tetragonal ordered AlP0.5As0.5 [P-4m2]
functional: HSE06@PBE
calculated lowest direct bandgap: 2.124 eV

CO2 [P3121]
functional: PBEsol
remark: without LO-TO splitting
top zone-centre optical mode: 1178 1/cm
expt.: CO2 (alpha-CO2 (cubic), Pa-3): highest zone-centre phonon 2344 cm⁻¹ (film, 65 K, infrared transmission spectroscopy)